* zirconium molybdenum nickel germanide (ZrMoNi2Ge4) (P4mm): PBEsol+SOC density of states within about 0.2 eV of the Fermi level 0.704 states/eV per atom, largest spin moment on one atom 0.070 μB, largest orbital moment on one atom, in size 0.008 μB
* titanium vanadium germanide (TiVGe) (I4/mmm): r²SCAN lattice constant a 3.593 Å, lattice constant c 13.91 Å, density 6.338 g/cm³, mean distance to the nearest neighbour 2.581 Å
* Ru2GeSi (Fm-3m): HSE06 calculated band gap 0.00 eV [experiment: RuSi0.5Ge0.5 (alloy, P213): band gap 0.2 eV (electrical transport)]
* LaZr3 (Pmm2): PBEsol lowest optical phonon at the zone centre (negative if imaginary) 37.44 cm⁻¹
* scandium indium gallium nitride (Sc2InGaN4) (Cmmm): HSE06 calculated band gap 1.54 eV
* Mg-Pd-Ga compound MgPd2Ga (Fm-3m): MS2 volume 14.7 Å³ per atom
* Ta-W-Ag compound Ta2W2Ag (I4/mmm): LAK (remark: doubtful: it relaxed to a cell whose proportions differ from the given one's by over 8%) calculated band gap 0.00 eV
* cubic aluminum monophosphide, +4.5% shear strain between [110] and [001]: r²SCAN lowest optical phonon at the zone centre (negative if imaginary) 432.0 cm⁻¹, mean electronic relative permittivity 7.353, long-wavelength refractive index (mean over directions) 2.712 [experiment: unstrained AlP (cubic, F-43m): electronic permittivity 7.4; unstrained AlP (zincblende, F-43m): refractive index 3 (300 K)]
* strontium thorium lithium telluride (Sr2ThLi2Te5) (C2/m): PBEsol mean electron mass 0.43 electron masses
* K2NiF4-type calcium orthosilicate (I4/mmm), +0.8% uniaxial strain along [110]: r2SCAN+D4 volume 10.6 Å³ per atom [experiment: unstrained Ca2SiO4 (P21/c): volume 12.32 Å³/atom (diffraction)]
* SnZnAg2S2Te2 (Fmm2): r²SCAN volume 27.3 Å³ per atom
* Sr-Al-Pt-Pb compound SrAl2PtPb (Fmm2): PBEsol density of states within about 0.4 eV of the Fermi level 0.348 states/eV per atom